{"compound": "fresnoite-type Ba2VSi2O8", "method": "PBE+U", "largest spin moment on one atom [μB]": 1.040}
{"compound": "tetragonal lanthanum lutetium aluminum oxide LaLuAl2O6", "space_group": "P4/mmm", "system": "under an applied pressure of 4.5 GPa", "method": "rSCAN", "mean electron mass [m_e]": 0.52}
{"compound": "W2C", "space_group": "Pbcn", "method": "PET-OMAD-S (machine-learned potential)", "energy of formation [eV/atom]": -0.07, "experimental value": "W2C (phase not stated): formation enthalpy -26.359 kJ/mol (298 K)"}
{"compound": "HfGeN2", "space_group": "P4/mmm", "method": "RPBE", "remark": "doubtful: it includes the strain energy of another functional's geometry", "energy of formation [eV/atom]": -0.31}
{"compound": "tetragonal barium rhodium niobium oxide Ba3RhNbO7", "space_group": "I4mm", "method": "WC", "remark": "doubtful", "density of states within about 0.4 eV of the Fermi level [states/eV per atom]": 0.225}
{"compound": "rhombohedral Pb-Bi compound PbBi", "space_group": "R-3m", "method": "PET-MAD-S 1.6 (machine-learned potential)", "volume [Å³/atom]": 31.8}
{"compound": "tetragonal SiO2 (silicon(IV) oxide)", "space_group": "I4_1/amd", "method": "PET-MAD-S 1.6 (machine-learned potential)", "volume [Å³/atom]": 8.5, "experimental value": "SiO2 (P3221): volume 12.58 Å³/atom (298 K, diffraction)"}
{"compound": "Cs2Ge2Cl3Br3", "space_group": "P-4m2", "system": "at 0.5 GPa", "method": "PBEsol", "calculated band gap [eV]": 0.71}
{"compound": "orthorhombic strontium lead hafnium oxide SrPbHf2O6", "space_group": "Pmm2", "method": "PBE", "remark": "doubtful", "energy of formation [eV/atom]": -2.90}
{"compound": "In3AlP4", "space_group": "I-42m", "method": "PBEsol", "energy of formation [eV/atom]": -0.31}
{"compound": "Bi5SbSeTe8", "system": "freestanding sheet", "method": "r2SCAN", "calculated smallest direct gap [eV]": 1.279}
{"compound": "Mn2FeCoP2", "space_group": "Pmc21", "method": "PBE", "net moment [μB/atom]": 0.95}